When In2S3 (space group R-3c) is calculated with HSE06@PBE, the theoretical band gap is 1.1 eV. When In2S3 (beta, tetragonal, I41/amd) is measured, the band gap is 2.0 eV (single crystal, optical absorption).
When MnFe2Ni3 intermetallic (space group Pmmm, orthorhombic) is calculated with PET-OMat-S (machine-learned potential), the shear modulus (Hill average) is 62.57 GPa and the Young's modulus (Hill average) is 154.5 GPa.
When the (110) surface of PtPd intermetallic (space group I41/amd, tetragonal) (7.0 Å thick film) is calculated with DFT-PBE, the mean distance to the nearest neighbour is 2.674 Å, the distance between the film's outermost nuclei is 5.507 Å and the shortest distance between two atoms is 2.635 Å.
When a nanosheet of Zn3PbSi2Cl18 is calculated with DFT-r2SCAN, the electron affinity is 6.2 eV.
We ran vdW-DF-cx on Y2Pd2Pb intermetallic (space group P4/mbm, tetragonal) and found that its theoretical band gap is 0.0 eV.
When strontium platinum oxide (SrPt3O4) (space group Pm-3n, cubic) is calculated with DFT-PBE, the energy of formation is -1.0 eV per atom.
When thortveitite-type yttrium pyrosilicate is calculated with DFT-PBE, the lattice constant a is 6.917 Å, the lattice constant b is 9.065 Å and the lattice constant c is 4.780 Å. Experimentally, it has a = 6.9, b = 8.98, c = 4.72 Å (on the paper's own axes).
We ran DFT-PBE on wurtzite zinc telluride (space group P63mc, hexagonal) and found that its lattice constant a is 4.348 Å, its lattice constant c is 7.153 Å, its density is 5.472 g/cm³, its mean distance to the nearest neighbour is 2.668 Å and its shortest distance between two atoms is 2.668 Å. Experimentally, it has a = 4.27, c = 6.99 Å (diffraction). Experimentally, ZnTe (F-43m) has a density of 5.64 g/cm³ (300 K).
We ran DFT-r2SCAN on the (010) surface of GeSiO4 (space group Cmmm) (9.2 Å film) and found that its electron affinity is 5.2 eV.
When hafnium titanium vanadium oxide (HfTi2VO8) (space group Pm, monoclinic) is calculated with WC, the largest spin moment on one atom is 0.972 μB.
We ran PBE+D3(BJ) on AlVSe2Te2 (space group Pm, monoclinic) and found that its volume is 23 Å³ per atom.
We ran DFT-PBEsol on the (100) surface of Cd3SeTe2 (space group I-4m2) (4.5 Å film) and found that its mean distance to the nearest neighbour is 2.654 Å, its distance between the film's outermost nuclei is 2.881 Å and its shortest distance between two atoms is 2.554 Å.